DFT results

monoclinic Co4Pd [C2/m, no. 12] / PBEsol / volume 11.4 Å³/atom
orthorhombic SiGe [Pmma, no. 51], at 1 GPa / r2SCAN / volume 21.1 Å³/atom
trigonal SrMg2P2 [P-3m1, no. 164], +2.4% uniaxial strain along [0001] / N12-SX / volume 23.1 Å³/atom
hexagonal YAgGa [P63/mmc, no. 194] / PET-OMAD-S (machine-learned potential) / volume 20.4 Å³/atom
tetragonal K2Te [P4/nmm, no. 129] / SG4 / volume 41.1 Å³/atom; vs experimental value: K2Te (Fm-3m): volume 45.15 Å³/atom (diffraction)
Al6P5As [C222], at 2 GPa / PET-OMAD-S (machine-learned potential) / volume 20.3 Å³/atom
Hg2Zn3S2Te3 [R3m] / optB88-vdW / volume 27.6 Å³/atom
In2AlSb3 [I-4m2] / PET-OMAD-S (machine-learned potential) / volume 32.6 Å³/atom
tetragonal BaSe2 [I4/mcm, no. 140] / PBEsol / volume 30.3 Å³/atom; vs experimental value: BaSe2 (C2/c): volume 33.10 Å³/atom (diffraction)
cubic ZrNi4Ag [F-43m, no. 216], -1.2% biaxial strain in the (001) plane / r2SCAN / volume 12.8 Å³/atom
hexagonal Pd2Ge [P-62m, no. 189] / HISS / volume 14.8 Å³/atom
rock-salt GaN [Fm-3m], -3% biaxial strain in the (111) plane / PBEsol / volume 8.9 Å³/atom; vs experimental value: unstrained GaN (P63mc): volume 11.52 Å³/atom (diffraction)
cubic NaMoTl2F6 [Fm-3m, no. 225], +2% biaxial strain in the (111) plane / r2SCAN / volume 16.2 Å³/atom; vs experimental value: unstrained NaMoTl2F6 (Fm-3m): volume 16.17 Å³/atom (diffraction)
orthorhombic Mg4ZnS2Se3 [Imm2, no. 44], +0.75% biaxial strain in the (001) plane / PBEsol / volume 24.0 Å³/atom
trigonal PbRuTeO6 [P312, no. 149], -2% biaxial strain in the (0001) plane / HSE06 / volume 14.0 Å³/atom
monoclinic BaZrAsPO8 [Cm, no. 8] / PET-OMAD-S+D3(BJ) (machine-learned potential) / volume 15.0 Å³/atom
tetragonal Co2MnAl [P4/mmm, no. 123] / PBEsol / volume 11.1 Å³/atom
tetragonal TaNbAg [P4/nmm, no. 129] / HSE12 / volume 17.7 Å³/atom
tetragonal CoPt2Pd [P4/mmm, no. 123] / LDA / volume 13.6 Å³/atom
Ta7Pt [I4/mmm], -0.5% uniaxial strain along [100] / HSE06 / volume 17.5 Å³/atom
SrCF [C2/m] / SOGGA11 / volume 20.6 Å³/atom
L12 Al3Y [Pm-3m] / HSE06 / volume 19.1 Å³/atom
tetragonal SrIr2Si2 [I4/mmm, no. 139] / OFR2 / volume 17.6 Å³/atom
tetragonal W2Ti2Ge3Si5 [P4mm, no. 99] / HSE06 / volume 14.2 Å³/atom